Calculations on MnP-type FeP [Pnma] (+2% biaxial strain in the (010) plane) with SevenNet-l3i5 (machine-learned potential) yield a volume of 11 Å³/atom. Experiment gives unstrained FeP (Pnma) a volume of 11.80 Å³/atom (diffraction).
Calculations on HfZrS₄ [P3̄m1] with PBE+D3(BJ) yield a volume of 22 Å³/atom.
With HSEsol, we obtain for an atomically thin sheet of BiSbTe₃ (in-plane ε_xx = ε_yy = +1.6%) (remark: doubtful) an E_vac − E_CBM of 4.6 eV.
With WC, we obtain for Mg₃Zn₂O₅ [I4/mmm] (at 20 GPa) a theoretical VBM–CBM gap of 2.5 eV.
With WC, we obtain for PdSb [F4̄3m] a mean density of states in a window of roughly ±0.2 eV centred on E_F of 0.756 states/eV per atom and a ⟨v_F⟩ of 7.769 10⁵ m/s.
Calculations on TiIrSi [Pnma] (+1.2% [010] uniaxial strain) with PBEsol yield a mean density of states in a window of roughly ±0.4 eV centred on E_F of 0.643 states/eV per atom, a ΔE vs. the undeformed cell of 1.458 meV/atom and a uniaxial normal stress (compression negative) of 2.831 GPa.
With rev-vdW-DF2, we obtain for MoVSe4 [P-6m2] a total magnetic moment per atom of 0.1 μB/atom.
With r²SCAN+rVV10, we obtain for PbSi₃C₃Sn [P3m1] (+0.8% equibiaxial strain in (0001)) (remark: doubtful: the k-mesh, or the interpolation on it, may be too coarse) a mean density of states in a window of roughly ±0.2 eV centred on E_F of 0.186 states/eV per atom.
With PBE+D3(BJ), we obtain for Nb2S3Se [P-3m1] a theoretical VBM–CBM gap of 0.0 eV.
Calculations on Pt (at 15 GPa) with rSCAN yield a mean density of states in a window of roughly ±0.2 eV centred on E_F of 1.648 states/eV per atom and a ⟨v_F⟩ of 4.492 10⁵ m/s.
Calculations on rutile TiO₂ [P4₂/mnm] with SevenNet-l3i5 (machine-learned potential) (remark: without LO-TO splitting) yield an ω_max(Γ) of 757 cm-1. Measurements on TiO2 (P42/mnm) find a highest zone-centre phonon of 826 cm⁻¹ (rutile, single crystal, B2g mode).
With PBEsol, we obtain for ZnSeO4 [F-43m] a formation energy of 0.0 eV atom⁻¹. In the lab, ZnSeO4 (phase not stated) shows a formation enthalpy of -664.73 kJ/mol (298.15 K, solution calorimetry).